Formula; Symmetry; System; Functional; Remark; Computed smallest direct gap [eV]; expt.
zinc-blende Si₀.₅Ge₀.₅; -; -; HSE06@PBE; -; 2.118; -
ordered LiCl₀.₅Br₀.₅; P3m1, no. 156; -; DFT-HSE06; -; 6.433; -
Na₂PtH₆(110); Fm3̄m, no. 225; d_slab = 10.2 Å; PBE0@PBE; -; 5.422; -
B1 aluminium nitride; -; -; PBE0@PBE; -; 7.431; AlN (F-43m): smallest direct gap = 5.93 eV (film, spectroscopic ellipsometry)
ordered Si₀.₂₅Ge₀.₇₅(010); Imm2, no. 44; 13.1 Å film with H-terminated surfaces; optB86b-vdW; -; 0.332; -
Sn₂Ge₆S₃Se₅; Pm, no. 6; free-standing 2D crystal, 2 layers thick; HSE06@PBE; -; 1.427; -
LiCuS(112̄0); P6₃/mmc, no. 194; d_slab = 7.8 Å; revPBE+D3(BJ); -; 2.321; -
rutile TiO2; P42/mnm; -; DFT (LDA); -; 1.858; smallest direct gap = 3.2 eV (rutile)
CuPt-ordered GaP₀.₅As₀.₅(112̄0); -; d_slab = 3.9 Å; HSE06@PBE; -; 2.670; GaP0.5As0.5 (alloy, F-43m): smallest direct gap = 2.04 eV (polycrystal, 1e+17 carriers per cm³, 300 K, electroreflectance)
AgCl (silver monochloride); -; thin (110)-oriented layer, film thickness ~10 Å; PBE+D3(BJ); -; 1.002; -
In4Se3S; Cm; sheet, 1 layer; PBE+D3(BJ); -; 1.754; -
β-bismuth(III) fluoride; -; -; WC; -; 4.397; -
Cd₂PCl; -; thin (112̄0)-oriented layer, ≈9-Å-thick layer with the outermost P substituted by As, indices in the ordered crystal's lattice basis; HSE06@PBE; -; 1.592; -
Lu₂Se₃ (lutetium sesquiselenide); Immm, no. 71; (010) facet, d_slab = 8.3 Å; DFT-PBEsol; -; 1.421; -
marcasite ferrous disulfide(001); -; d_slab = 6.8 Å; DFT-HSE06; doubtful: the k-mesh, or the interpolation on it, may be too coarse; 1.613; -
Mg₂SnSiN₄; I4̄, no. 82; -; HSE06@PBE; -; 3.516; -
HfSnS₄(110); Imma, no. 74; d_slab = 10.2 Å; DFT-PBEsol; -; 1.138; -
SrCaSbI(110); P4/mmm, no. 123; d_slab = 16.5 Å; PBE+D3(BJ); -; 0.247; -
MgS (magnesium monosulfide); P6₃mc, no. 186; (101̄0) facet, d_slab = 3.5 Å; PBE0@PBE; -; 5.357; -
ordered Ga₀.₅Al₀.₅N(112̄0); P3m1, no. 156; d_slab = 4.7 Å; HSE06@PBE; -; 2.822; -
zinc-blende cadmium(II) telluride(110); F4̄3m, no. 216; d_slab = 11.4 Å; HSE06@PBE; -; 2.008; bulk CdTe (zincblende, F-43m): band gap = 1.56 eV (300 K)
GaAlAsSb(112̄0); R3m, no. 160; d_slab = 8.5 Å; AM05; -; 1.004; -
ordered GaP₀.₈As₀.₂(010); Cm, no. 8; d_slab = 3.9 Å; PBE0@PBE; -; 3.381; GaP0.8As0.2 (alloy, F-43m): smallest direct gap = 2.44 eV (polycrystal, 1e+17 carriers per cm³, 300 K, electroreflectance)
Al5GaN6; P31m; (10-10) surface, 14.1 Å film; DFT-PBEsol; -; 2.952; -